First-principles data

Calculations on low cristobalite (SiO<sub>2</sub>) with rigid-ion Morse (force field) yield a volume of 13.3 Å³/atom. As measured, SiO2 (P41212) has a volume of 14.40 Å³/atom (338 K, diffraction). Calculations on Ti<sub>2</sub>ZrMoC<sub>4</sub> [C2/m] with PET-OMat-S (machine-learned potential) yield a volume of 10.9 Å³/atom. With PET-OMAD-S (machine-learned potential), we obtain for TaVN<sub>2</sub> [P-6] a volume of 10.2 Å³/atom. With DFT (PBE), we obtain for Mg<sub>2</sub>TiGeO<sub>6</sub> [R3] (+0.8% biaxial strain in the (0001) plane) a volume of 10.4 Å³/atom. With DFT (r2SCAN), we obtain for siderite (FeCO<sub>3</sub>) (+3% uniaxial strain along [1-100]) a volume of 9.7 Å³/atom. As measured, unstrained FeCO3 (R-3c) has a volume of 9.75 Å³/atom (diffraction). With SevenNet-0 (machine-learned potential), we obtain for ThSbTe [P4/nmm] (-1% biaxial strain in the (100) plane) a volume of 30.0 Å³/atom. With PBE+D3, we obtain for CuPt-ordered GaInSb2 [R3m] a volume of 32.9 Å³/atom. Calculations on GaN (-1.5% biaxial strain in the (0001) plane) with vdW-DF2 yield a volume of 12.3 Å³/atom. Experimentally, unstrained GaN (P63mc) has a volume of 11.52 Å³/atom (diffraction). With DFT (PBE), we obtain for IrCuAl [P3m1] a volume of 13.9 Å³/atom. With DFT (PBEsol), we obtain for MoAl<sub>5</sub> [R-3c] a volume of 15.2 Å³/atom. Experimentally, it has a volume of 15.47 Å³/atom (diffraction). With rigid-ion Morse (force field), we obtain for CaO a volume of 13.6 Å³/atom. When it is measured, the volume is 13.97 Å³/atom (293 K, diffraction). With DFT (LDA), we obtain for GeSi3C4 [Pmm2] (-1% biaxial strain in the (001) plane) a volume of 10.6 Å³/atom.